AlB2-type ScB₂
functional: revTPSS
formation energy from the elements: -0.91 eV/atom
measured: formation enthalpy = -307 kJ/mol (298 K, solute-solvent drop calorimetry)

PdCs₂Se₈ [I4₁/acd, No. 142]
functional: LAK
formation energy from the elements: -0.59 eV/atom

cubic ZrO₂
functional: RPBE
formation energy from the elements: -3.14 eV/atom
measured: ZrO2 (α, monoclinic, P21/c): formation enthalpy = -263.04 kcal/mol (single crystal, 298.15 K)

Fe₂SiO₄ [Pnma, No. 62]
functional: optB88-vdW
formation energy from the elements: -1.85 eV/atom
measured: formation enthalpy = -1480 kJ/mol (orthorhombic)

InGdBa₂Te₅ [Cmc2₁, No. 36]
functional: r2SCANh
formation energy from the elements: -1.62 eV/atom

Cr₂NiO₄ [Fd3̄m, No. 227]
functional: PBEsol
formation energy from the elements: -1.62 eV/atom
measured: formation enthalpy = -1375.7 kJ/mol (cubic, 298 K)

Sb₂O₅ [C2/c, No. 15]
functional: HSE06
formation energy from the elements: -1.24 eV/atom
measured: formation enthalpy = -971.9 kJ/mol (298 K, Barin thermochemical tables)

B2 TlBr
functional: rVV10
formation energy from the elements: -0.86 eV/atom
measured: formation enthalpy = -41.4 kcal/mol (single crystal, 298 K)

Heusler Ni2NbGa [Fm-3m]
functional: LDA
formation energy from the elements: -0.39 eV/atom

CoLuC₂ [Amm2, No. 38]
functional: PBE+D3
formation energy from the elements: -0.36 eV/atom

cubic SnBaO₃ [Pm3̄m, No. 221]
functional: SCAN
formation energy from the elements: -2.45 eV/atom

Pt₃Li₂B [P4₃32, No. 212]
functional: rev-vdW-DF2
formation energy from the elements: -0.55 eV/atom